| Crystal | Space group | Case | Method | Remark | Result | measured |
|---|---|---|---|---|---|---|
| ZrHf2Se4STe | - | 2D sheet | LDA | doubtful: it includes the strain energy of another functional's geometry | enthalpy of mixing from the two-dimensional end members Hf2ZrS5Te and Hf2ZrSe5Te of the same structure type 0.969 meV per atom | - |
| (11-20) TaHfC2 surface | No. 166 | 9.5 Å thin film | LDA | - | mean nearest-neighbour (NN) spacing 2.155 angstrom; film thickness t from the outermost nuclear positions 7.857 angstrom; smallest interatomic separation 2.067 angstrom | - |
| (100) Ag3Mg surface | No. 139 | 4.1 Å thin film | GGA-PBE | - | work function Φ 4.21 eV | - |
| In3GaTe4 | I-42m | (100) surface, 4.1 Å film | LDA | - | calculated band gap 0.39 eV | - |
| Ta2Si | I4/mcm | (101) surface, 5.9 Å film | GGA-PBE | - | mean nearest-neighbour (NN) spacing 2.577 angstrom; film thickness t from the outermost nuclear positions 4.237 angstrom; smallest interatomic separation 2.517 angstrom | - |
| (11-20) Zn2BeS3 surface | No. 156 | 3.7 Å thin film | MACE-MPA-0 (machine-learned potential) | - | surface energy σ 0.33 J/m² | - |
| InGaNAs | P3m1 | Si substituting for In, 1 in 9 | r2SCAN+rVV10 | - | density of states within about 0.4 eV of the Fermi energy 0.230 states/eV per atom | - |
| Ga4N3P | No. 156 | Ge substitutional on P, substituted fraction x = 1/4 | GGA-PBE | doubtful | density of states within about 0.4 eV of the Fermi energy 0.080 states/eV per atom | - |
| HgTe | I-4m2 | (100) surface, 11.8 Å film | GGA-PBEsol | - | work function Φ 4.53 eV | HgTe (F-43m): work function = 5.9 eV |
| Ga4As3P | P-43m | - | GFN1-xTB (tight binding) | - | V/N 23.6 Å³ per atom | - |
| (100) SnNi2Sc2 surface | No. 127 | 10.5 Å thin film | GGA-PBE | - | density of states within about 0.2 eV of the Fermi energy 0.561 states/eV per atom | - |
| Sn3Cd2O8 | No. 12 | - | SCAN | doubtful | directional harmonic mean hole mass ⟨1/m_h*⟩⁻¹ 3.016 m₀ | - |
| VKSe2 | No. 15 | - | GGA-PBE | doubtful: it includes the strain energy of another functional's geometry | ΔE_f -0.91 eV atom⁻¹ | - |
| HfTi3Si4 | Pm | As substituting for Si (site 7 of 8), 12.5% As | r2SCAN+rVV10 | - | density of states within about 0.4 eV of the Fermi energy 0.369 states/eV per atom | - |
| (11-20) ordered Cd0.5Zn0.5Se surface | No. 156 | 6.3 Å thin film | GGA-PBEsol | doubtful: it includes the strain energy of another functional's geometry | surface energy σ 0.33 J/m² | - |
| zinc-blende ZnS | F-43m | - | GGA-PBE | - | lattice constant a 5.445 angstrom; mass density 4.009 g/cm^3; mean nearest-neighbour (NN) spacing 2.358 angstrom; mean Zn–neighbor distance (4 nearest neighbors) 2.358 angstrom | a = 5.41 Å (quoted from Landolt-Börnstein), density = 4.088 g/cm³ (sphalerite, at STP) |
| (111) alpha-iron surface | - | 8.2 Å thin film | GGA-PBEsol | - | net spin moment 2.52 Bohr magnetons per atom | - |
| zinc telluride (ZnTe) | No. 186 | neutral vacancy on the Te sublattice (site 1 of 3), supercell size: 36 atoms, chemical potential limit: Te-rich | PET-OMAD-S (machine-learned potential) | - | formation energy 3.00 eV | - |
| InScS3 | P63/mmc | - | HSE | - | calculated widest DOS gap near the Fermi level E_F 1.838 eV; calculated energy gap between occupied and unoccupied states 1.838 eV | - |
| BiSi2NbO8 | No. 119 | - | GGA-PBEsol | - | V/N 11.6 Å³ per atom | - |
| MoAlB | C2/c | Zn substituting for Al, 1 in 10 | GGA-PBEsol | - | density of states within about 0.4 eV of the Fermi energy 0.223 states/eV per atom | - |
| (0001) beta-silicon nitride surface | - | 4.4 Å thin film | PBE+D3(BJ) | - | E_vac − E_CBM 4.61 eV | Si3N4 (amorphous): electron affinity = 2 eV |
| K4I3Cl | Im-3m | - | r²SCAN | - | maximum zone-centre phonon frequency ω_max of the modelled cell 116.4 cm^-1; Hill-averaged Poisson ratio 0.284; polycrystalline longitudinal sound velocity 2.845 km/s; polycrystalline shear wave velocity 1.562 km/s; elastic Debye temperature θ_D 155.8 K | - |
| In2SeS | R3m | sheet, 1 layer | LDA | doubtful | E_vac − E_CBM 4.95 eV | - |
| Sn2Si3C4Ge | Cm | neutral Ge-on-Si antisite (site 2 of 3), 30-atom cell, from the pure elements | AM05 | doubtful: it includes the strain energy of another functional's geometry | formation energy 1.06 eV | - |
| ordered Si2.5Ge0.5N4 | No. 6 | - | PBE0@PBE | - | calculated widest DOS gap near the Fermi level E_F 6.193 eV; calculated energy gap between occupied and unoccupied states 6.193 eV | - |
| AgIn | - | (100) film, about 7 Å thick (on the ordered crystal's own axes), with Bi for the outermost In | GGA-PBEsol | - | work function Φ 4.20 eV | - |
| NbCo2 | R-3m | Ni substituting for Co (site 2 of 2), under +0.5% of biaxial strain in the (111) plane, 25% Ni | RPBE | - | density of states within about 0.4 eV of the Fermi energy 1.487 states/eV per atom | - |
| TaVCaSrO6 | No. 47 | - | GGA-PBE | - | ΔE_f -2.84 eV atom⁻¹ | - |
| trigonal tellurium | - | neutral O interstitial, 27-atom supercell, elemental reference states | LDA | doubtful: it includes the strain energy of another functional's geometry | formation energy -1.10 eV | - |
| TiGe2O6 | No. 21 | - | rigid-ion Morse (force field) | - | V/N 17.8 Å³ per atom | - |
| (11-20) MoWC surface | No. 160 | 6.0 Å thin film | optB88-vdW | - | density of states within about 0.2 eV of the Fermi energy 0.824 states/eV per atom | - |